vdW-DF3-opt2 run on KOH (potassium hydroxide) (P21/c, monoclinic) finished: cell parameter a = 5.571 Å, b-axis length = 3.936 Å, c-axis lattice parameter = 7.838 Å, interaxial angle β = 110.92 ° [experiment: a = 5.947 Å (77 K, neutron powder diffraction, on the paper's own axes)]
PET-OMat (a learned potential that was trained on PBE), at its own relaxed structure and not DFT's run on Ti5Si3 (P63/mcm) finished: ΔE_f = -0.8 eV per atom [experiment: formation enthalpy = -579 kJ/mol (hexagonal)]
HSE06 run on mullite-type PbAlO(BO3) finished: ΔE_f = -2.4 eV per atom
LC-ωPBE run on filled skutterudite CeFe4P12, structure from r2SCAN relaxation finished: calculated direct gap E_g^dir = 5.80 eV [experiment: band gap = 0.15 eV (optical spectroscopy)]
revPBE+D3 run on Li2EuGeS4 (I-42m, tetragonal) finished: spin moment of europium = 6.78 μ_B
PBE+U run on scacchite (MnCl2) (R-3m) finished: atomic volume = 28 Å3/atom
AM05 run on CsCl-type ZrIr finished: spin moment of iridium = 0.00 μ_B
rev-vdW-DF2 run on B2 nickel monoaluminide (Pm-3m, cubic) finished: atomic volume = 12 Å3/atom [experiment: volume = 11.96 Å³/atom (diffraction)]
r2SCANh run on Heusler Cu2MnIn finished: atomic volume = 15 Å3/atom [experiment: volume = 14.80 Å³/atom (diffraction)]
revPBE+D3 run on α-aluminum hydride finished: cell parameter a = 4.273 Å, c-axis lattice parameter = 11.677 Å [experiment: a = 4.449, c = 11.804 Å (α)]
HSE06 run on C15 YIr2 (Fd-3m, cubic) finished: atomic volume = 18 Å3/atom [experiment: volume = 17.75 Å³/atom (diffraction)]
optB88-vdW run on Mo2N (dimolybdenum nitride) (I41/amd, tetragonal) finished: orientation-averaged shear modulus G = 88.9 GPa, Young's modulus of a randomly oriented polycrystal = 243 GPa, polycrystalline Poisson's ratio ν = 0.365, elastic stiffness constant C11 = 541 GPa, elastic stiffness constant C12 = 143 GPa, elastic stiffness constant C13 = 239 GPa [experiment: Mo2N (fcc, Fm-3m): Young's modulus = 401 GPa (film, nanoindentation)]
PBEsol run on rhombohedral lanthanum aluminate (R-3c, rhombohedral) finished: cell parameter a = 5.353 Å, c-axis lattice parameter = 13.049 Å [experiment: a = 3.79 Å (pseudo-cubic perovskite, single crystal, pseudo-cubic lattice parameter)]
LAK, Reuss's bound, as under hydrostatic pressure run on alpha-gallium arsenate finished: bulk modulus B = 37 GPa
AM05 run on beta1-trinickel silicide finished: cell parameter a = 3.457 Å [experiment: a = 3.5 Å (L1_2)]
rev-vdW-DF2 run on Tl2Ba2CaCu2O8 (I4/mmm) finished: cell parameter a = 3.853 Å, c-axis lattice parameter = 29.925 Å [experiment: a = 3.855, c = 29.318 Å (single crystal, single-crystal X-ray diffraction)]
revPBE run on marcasite-type RuP2 (Pnnm) finished: ΔE_f = -0.6 eV per atom
HSE06 run on Ca4PrO(BO3)3 (Cm) finished: high-frequency dielectric constant ε_∞ = 2.90
B3LYP run on Cd4As2Br3 (Pa-3, cubic), at the r2SCAN+rVV10 geometry finished: calculated direct gap E_g^dir = 2.16 eV
r2SCAN+D4, with HSE06's ε∞ run on kotoite-type nickel orthoborate finished: low-frequency dielectric constant = 7
rVV10 run on CaCu5-type lanthanum pentanickel (P6/mmm, hexagonal) finished: bulk modulus B = 136 GPa [experiment: bulk modulus = 137.4 GPa (ultrasound)]
vdW-DF2 run on Cu (copper) (Fm-3m, cubic) finished: cell parameter a = 3.754 Å [experiment: a = 3.615 Å (fcc, precise measurement)]
OFR2 run on D022 vanadium trialuminide finished: spin moment of vanadium = 0.00 μ_B
r2SCAN0 run on alpha-tungsten monoboride finished: bulk modulus B = 386 GPa [experiment: bulk modulus = 381 GPa (powder, radial X-ray diffraction in a diamond anvil cell to 36 GPa)]
r2SCAN+rVV10 run on FeSi-type rhenium monosilicide finished: cell parameter a = 4.759 Å [experiment: a = 4.775 Å (powder)]
LAK run on Cs2In2(Te4O10)(TeO3)2 (P-1), on the r2SCAN structure finished: calculated direct gap E_g^dir = 3.74 eV
HSE06 run on sulvanite Cu3NbSe4 (P-43m) finished: calculated E_gap = 2.3 eV [experiment: band gap = 2.14 eV (powder, optical absorption)]
OFR2 run on cubic Laves phase LuAl2 finished: atomic volume = 19 Å3/atom
r2SCAN+D3 run on zinc-blende GaP (F-43m) (remark: without LO-TO splitting) finished: ω_max(Γ) = 366 1/cm [experiment: highest zone-centre phonon = 367 cm⁻¹ (zinc blende, Raman spectroscopy)]
PBE+D3 run on jadarite (NaLiHSiB3O8) finished: ΔE_f = -2.4 eV per atom
PBEsol run on HfAg (P4/nmm, tetragonal) finished: cell parameter a = 3.395 Å, c-axis lattice parameter = 6.519 Å
PBEsol run on L21 Ni2NbAl finished: atomic volume = 13 Å3/atom